Calculated properties

[LDA] HgTcF6 (space group C2/m, #12) (remark: doubtful: it includes the strain energy of another functional's geometry): energy of formation = -1.98 eV per atom
[HSE06+D3(BJ)] HgF (space group P63mc): calculated band gap = 0.00 eV
[r2SCAN] LaBi (space group P4/mmm, #123), at 3 gigapascals (remark: doubtful): mean Fermi velocity = 3.743 10⁵ m/s
[r2SCAN] Mo5Al2C2N (space group R-3m, #166), at 10 gigapascals: volume = 12.1 Å³ per atom
[TM] NbTe4 (space group P4/mcc, #124): volume = 28.6 Å³ per atom [expt.: volume = 27.67 Å³/atom (diffraction)]
[SevenNet-0 (machine-learned potential)] Ga3Se2 (space group R-3m, #166) (remark: doubtful: it relaxed to a cell whose proportions differ from the given one's by over 8%): energy of formation = -0.32 eV per atom
[PBEsol+D3(BJ)] ordered Rb0.5K0.5CO (space group Cmcm, #63) (remark: doubtful): hole mass (harmonic mean over directions) = 2.576 m_e
[SCAN+rVV10] TaS2 (space group R-3m, #166), uniaxial [11-20] strain of +3.6%: density of states within about 0.2 eV of the Fermi level = 0.531 states/eV per atom
[HSE06+D3(BJ)] YTaS4 (space group P2/m, #10): volume = 21.6 Å³ per atom
[SevenNet-l3i5 (machine-learned potential)] TaCo2 (space group Fd-3m, #227), uniaxial [111] strain of -4.5%: energy relative to the unstrained cell = 23.05 meV/atom, uniaxial stress, positive in tension = -12.95 GPa
[SOGGA] Zr3Co4Ge4 (space group Immm): calculated band gap = 0.00 eV
[LDA] CF2OS (space group P2_1/c, #14), biaxially strained by -0.75% in the (010) plane: calculated smallest direct gap = 3.328 eV
[rVV10] C16H8Br8GaS4Se8 (space group C2/c, #15), uniaxial [001] strain of +0.5%: volume = 18.7 Å³ per atom [expt.: unstrained C16H8Br8GaS4Se8 (C2/c): volume = 19.03 Å³/atom (293 K, diffraction)]
[HSE06] Zr3VIn2C2 (space group P3m1, #156): lowest optical phonon at the zone centre (negative if imaginary) = 65.97 cm⁻¹
[GFN1-xTB (tight binding)] GeSi5 (space group P-3m1, #164), uniaxial [0001] strain of +2% (remark: without LO-TO splitting): top optical phonon = 440 cm⁻¹
[HSE06] GePbC (space group I-4m2): calculated band gap = 0.00 eV
[PBEsol] In5GaSb5As (space group P3m1, #156): energy of formation = -0.08 eV per atom
[PBEsol] HfAu2 (space group I4/mmm, #139), at 3 gigapascals: density of states within about 0.2 eV of the Fermi level = 0.471 states/eV per atom, mean Fermi velocity = 2.992 10⁵ m/s
[PBEsol] SnPb4Se5 (space group R-3m, #166), uniaxial [1-100] strain of +2.4%: energy relative to the unstrained cell = 2.613 meV/atom, uniaxial stress, positive in tension = 1.278 GPa
[optB88-vdW] NaLi2LaBi2 (space group P-3m1, #164) (remark: without LO-TO splitting): top optical phonon = 334 cm⁻¹
[HSE06] BaMgSeSO8 (space group R3, #146): calculated band gap = 6.46 eV
[r2SCAN] CsCuSe (space group P6_3/mmc, #194): mean electron mass = 0.14 electron masses
[GW (G0W0@PBE)] ordered Ge0.5Sn0.5O2 (space group C2, #5), at 7.5 gigapascals: calculated smallest direct gap = 3.142 eV
[HSE06+D3] C4Br2F6Te (space group C2/c), at 1.5 GPa: volume = 16.8 Å³ per atom